At the r2SCAN meta-GGA level, Mg1 O2 Ti1 (P63/mmc, No. 194) shows a bulk modulus B of 209 GPa. At the r2SCAN meta-GGA level, Mo1 N3 Nb1 Ti1 (R3, No. 146) shows a bulk modulus B of 336 GPa. At the r2SCAN meta-GGA level, ScZr5N4 (C2/m) shows a bulk modulus B of 179 GPa. At the r2SCAN meta-GGA level, B4 Fe6 Y1 Zr1 (Pmmm, No. 47) shows a bulk modulus B of 191 GPa. At the r2SCAN meta-GGA level, Au1 Hg1 Nb4 W2 (Pmma, No. 51) shows a bulk modulus B of 192 GPa. According to r²SCAN+rVV10, Bi1 F3 O3 Sc2 (P31m, No. 157) has a bulk modulus B of 60 GPa. At the DFT (PBEsol) level, BaAu2O2 (I41/amd) shows a bulk modulus B of 72 GPa. According to r2SCAN meta-GGA, rubidium hexafluorotungstate(V) (R-3, No. 148) has a bulk modulus B of 17 GPa. At the r2SCAN meta-GGA level, TaPt5Zn (P4/mmm) shows a bulk modulus B of 214 GPa. According to r²SCAN+rVV10, Al5 As4 Ga1 Sb2 (P-4m2, No. 115) has a bulk modulus B of 70 GPa. At the r2SCAN meta-GGA level, PdTe2 (Pnnm) shows a bulk modulus B of 75 GPa. In the lab, PdTe2 (trigonal layered CdI2-type, P-3m1) shows a bulk modulus of 62.9 GPa (powder, 300 K, high-pressure XRD). According to r2SCAN meta-GGA, Co1 Nb1 Ni1 Si2 Ti1 (Pmn21, No. 31) has a bulk modulus B of 211 GPa. According to r2SCAN meta-GGA, NbWB (Cmcm) has a bulk modulus B of 292 GPa. At the r2SCAN meta-GGA level, B1 Cu1 Gd1 Ge24 P5 Si32 (P1, No. 1) shows a bulk modulus B of 83 GPa. According to r2SCAN meta-GGA, strontium metavanadate (Pbcn, No. 60) has a bulk modulus B of 100 GPa. According to r²SCAN+rVV10, Ba3 Ge1 Ni1 O4 Sc1 (P4/nmm, No. 129) has a bulk modulus B of 86 GPa.